Task: estimate the DFT (r2SCAN) result for a CuRhNd(101) slab (space group Imma) (remark: perhaps lowered by a distortion).
Answer: surface energy 1.4 J m⁻²

Q: What does hybrid DFT (HSE06) give for BaSiN2 (space group Cmce) (temperature: 300)?
A: The lattice thermal conductivity along the most conductive direction at 300 K from the Boltzmann transport equation with HSE06 is 8.78 W/m·K, the HSE06-BTE average κ_lat at 300 K with no isotope scattering is 6.83 W/m·K, the fraction of the scattering of heat-carrying phonons arising from four-phonon (4ph) processes in an HSE06 Boltzmann transport calculation at 300 K is 6.0 %, the Λ50 at 300 K (phonon BTE, HSE06) is 21.1 nm, the a-axis lattice thermal conductivity at 300 K (BTE, HSE06) is 8.78 W/m·K and the lattice contribution to the thermal conductivity along b at 300 K (Boltzmann transport, HSE06 hybrid functional) is 3.15 W/m·K.

Q: What does DFT (r2SCAN) give for a Rb4TeO5(110) slab (space group I4)?
A: The valence band maximum below the vacuum level is 2.9 eV.

Task: estimate the DFT (r2SCAN) result for ordered Mg0.75Zn0.25S (space group P-43m).
Answer: mass density 2.53 g/cm^3, formation energy with respect to competing phases 35 meV atom⁻¹ and crystal binding energy relative to isolated atoms 3.77 eV per atom

Task: estimate the AMSET without the carriers' screening of phonons (r²SCAN's bands fitted to HSE06's, with spin-orbit coupling) result for YKTe2 (space group R-3m).
Answer: AMSET-calculated electron mobility μe at 900 K 7 cm²/Vs, AMSET-calculated power factor (PF) at 900 K, maximised over electron concentration 13.5 μW/(cm K²), Seebeck coefficient calculated with AMSET at 900 K and an electron concentration of 10¹⁹ cm⁻³ -480 uV/K, maximum figure of merit zT under electron doping at 900 K using an assumed lattice thermal conductivity 0.74, electron mobility μe at 900 K along the second-highest-mobility axis (AMSET) 9 cm²/Vs and polar optical phonon scattering rate of electrons in the pure crystal at 900 K 419.9 per ps

Task: estimate the Boltzmann equation in r²SCAN result for iron dititanate (space group Cmcm).
Answer: proportion of κL due to wave-like phonon tunnelling at 300 K (Boltzmann equation, r2SCAN) 9.73 % and average relative linewidth ⟨Γ/ω⟩ at 300 K from the r2SCAN phonon Boltzmann equation 3.40 %

Task: estimate the HSEsol result for rock-salt BaTe (space group Fm-3m).
Answer: volume 42 Å3/atom
As measured, it has a volume of 42.62 Å³/atom (diffraction).

Task: estimate the DFT (r2SCAN) result for a ZnSc6Te2(10-10) slab (space group P-62m).
Answer: surface energy 0.9 J m⁻²